DFT results

r2SCAN+rVV10 gives zirconium silicon telluride (ZrSiTe) (space group P4/nmm) (-3% strain along [110], no Poisson relaxation) (remark: doubtful: it relaxed to a cell whose proportions differ from the given one's by over 8%; without LO-TO splitting) a highest-frequency Γ mode without LO–TO splitting of 345 cm^-1. SevenNet-l3i5 (machine-learned potential) gives Pb2GeS3 (space group P-3m1) (remark: without LO-TO splitting) a highest-frequency Γ mode without LO–TO splitting of 245 cm^-1. SevenNet-l3i5 (machine-learned potential) gives CaCuH₃ (space group Pm3̄m) (remark: without LO-TO splitting) a highest-frequency Γ mode without LO–TO splitting of 960 cm^-1. PBEsol gives a two-dimensional (2D) nanosheet of germanium carbide (GeC) (+1.6% uniaxial strain along the shortest lattice vector, other dimensions fixed) (remark: without LO-TO splitting) a highest-frequency Γ mode without LO–TO splitting of 840 cm^-1. r2SCAN gives KLuS2 (space group R-3m) (at 1 GPa) (remark: without LO-TO splitting) a highest-frequency Γ mode without LO–TO splitting of 292 cm^-1. Experimentally, KLuS2 (R-3m) at ambient pressure has a highest zone-centre phonon of 287 cm⁻¹ (single crystal, 300 K, Raman). r2SCAN predicts that Li₄OS (space group P4̄3m) (remark: doubtful; without LO-TO splitting) has a highest-frequency Γ mode without LO–TO splitting of 706 cm^-1. PBE gives Au3Cd (space group Pm-3m) (at 12 GPa) (remark: without LO-TO splitting) a highest-frequency Γ mode without LO–TO splitting of 165 cm^-1. PET-MAD-S 1.6 (machine-learned potential) predicts that PbSe (space group Fm-3m) (on the lattice of PbS) (remark: without LO-TO splitting) has a highest-frequency Γ mode without LO–TO splitting of 84 cm^-1. Experimentally, unstrained PbSe (NaCl type, Fm-3m) has a zone-centre TO phonon of 44 cm⁻¹ (77 K). PBEsol gives YNbN₂S (space group P6̄m2) (uniaxial [0001] strain of +1%) (remark: without LO-TO splitting) a highest-frequency Γ mode without LO–TO splitting of 798 cm^-1. PBE gives HfPtSi (space group F4̄3m) (remark: without LO-TO splitting) a highest-frequency Γ mode without LO–TO splitting of 252 cm^-1. MACE-MPA-0 (machine-learned potential) predicts that MgCd₃Zn₄O₈ (space group Pm) (remark: without LO-TO splitting) has a highest-frequency Γ mode without LO–TO splitting of 529 cm^-1. PBEsol gives InGaSb2 (space group P3m1) (remark: without LO-TO splitting) a highest-frequency Γ mode without LO–TO splitting of 206 cm^-1. PET-OMat-S (machine-learned potential) predicts that zinc-blende InP (space group F-43m) (-3% uniaxial strain along [110], other dimensions held) (remark: without LO-TO splitting) has a highest-frequency Γ mode without LO–TO splitting of 297 cm^-1. Measurements on unstrained InP (zinc blende (B3), F-43m) find a highest zone-centre phonon of 306.9 cm⁻¹ (confocal micro-Raman). MACE-MPA-0 (machine-learned potential) predicts that FeCoSn₂ (space group P6/mmm) (remark: without LO-TO splitting) has a highest-frequency Γ mode without LO–TO splitting of 233 cm^-1. PBE gives Y₃GaN₄ (space group R3̄m) (remark: without LO-TO splitting) a highest-frequency Γ mode without LO–TO splitting of 570 cm^-1. PBEsol predicts that a two-dimensional (2D) nanosheet of hafnium oxide (HfO₂) (remark: without LO-TO splitting) has a highest-frequency Γ mode without LO–TO splitting of 553 cm^-1.